Computed values

Within PBEsol, CaMg2Bi2 (P-3m1) (+0.75% biaxial strain in the (0001) plane) is found to have a lowest ω_opt(Γ) (< 0 if imaginary) of 56.94 1/cm, an average κL at 300 K of 3.943 W/(m·K), a basal-plane (⊥ c) lattice thermal conductivity at T = 300 K of 3.886 W/(m·K), a lattice thermal conductivity parallel to c (300 K) of 4.057 W/(m·K) and an average lattice thermal conductivity of the isotopically pure crystal at 300 K of 3.962 W/(m·K). In the lab, unstrained CaMg2Bi2 (P-3m1) shows a thermal conductivity of 2.91 W/(m K) (polycrystal, 295 K, less the electrons' part, measured total less Wiedemann-Franz electronic part). In the lab, unstrained CaMg2Bi2 (P-3m1) shows a thermal conductivity of 2.9 W/(m K) (polycrystal, 302 K, less the electrons' part). Within PBEsol, TiCuAl2 (Fm-3m, no. 225) is found to have a single-crystal elastic constant C44 of 44.33 GPa and a Poisson's ratio from the Hill-averaged bulk and shear moduli of 0.400. Sn3Si7 (Imm2, no. 44) was studied in LDA, where its atomic volume equals 23.6 Å³ per atom. Within LDA, γ-nickel(II) orthosilicate (+1.6% biaxial strain parallel to (110)) is found to have a maximum atom-resolved spin moment of 1.565 μ_B. In the lab, Ni2SiO4 (Pnma) shows an ordered moment of 2.08 μB (for Ni, the larger of two sites' moments, at 2 K, by neutron diffraction, on a powder). NaAg2AlF6 (R-3, no. 148) was studied in HSE06, where its atomic volume equals 12.9 Å³ per atom. Within PBEsol, KLiMgTe2 (I-4m2) (remark: without LO-TO splitting) is found to have a maximum zone-center phonon frequency (no LO-TO splitting) of 324 1/cm. Within PET-OMAD-S (machine-learned potential), δ′-niobium mononitride (at 2.5 GPa) is found to have a bulk elastic modulus of 305 GPa. Experiment gives NbN (hexagonal epsilon-NbN, P63/mmc) at ambient pressure a bulk modulus of 373.3 GPa (ceramic, 300 K, ultrasonic interferometry). Within MS-B86bl, HfPt2 (Cmcm) is found to have an average DOS within approximately ±0.2 eV of the Fermi level of 0.657 states/eV per atom.